Simulation summary

[r²SCAN] WTiS4 (Imma), at 15 GPa: a-axis lattice constant = 6.337 Å, lattice constant b = 6.619 Å, c = 9.113 Å, D_calc = 6.255 g/cm³, mean nearest-neighbor separation = 2.363 Å, minimum distance from S to its nearest neighbors = 2.362 Å
[PBE] orthorhombic CeCuZn (Imm2): a-axis lattice constant = 4.518 Å, lattice constant b = 6.701 Å, c = 7.792 Å, D_calc = 7.574 g/cm³, mean nearest-neighbor separation = 2.758 Å
[PBEsol] tetragonal Cu₂CoSiS₄ (I4̄2m), external pressure of 2.5 GPa: a-axis lattice constant = 5.069 Å, c = 10.25 Å, D_calc = 4.315 g/cm³, mean nearest-neighbor separation = 2.179 Å, minimum distance from Cu to its nearest neighbors = 2.229 Å, maximum first-shell bond length around copper = 2.229 Å; vs experiment: Cu2CoSiS4 (I-42m) at ambient pressure: a = 5.264, c = 10.316 Å (diffraction); Cu2CoSiS4 (tetragonal, I-42m) at ambient pressure: density = 3.9764 g/cm³ (calculated from X-ray cell)
[r²SCAN] tetragonal LaYIn₂O₆ (P4/mmm), external pressure of 1.5 GPa: a-axis lattice constant = 4.103 Å, c = 8.202 Å, D_calc = 6.656 g/cm³, mean nearest-neighbor separation = 2.215 Å, ⟨d_NN⟩ (In site, 6-fold coordination) = 2.051 Å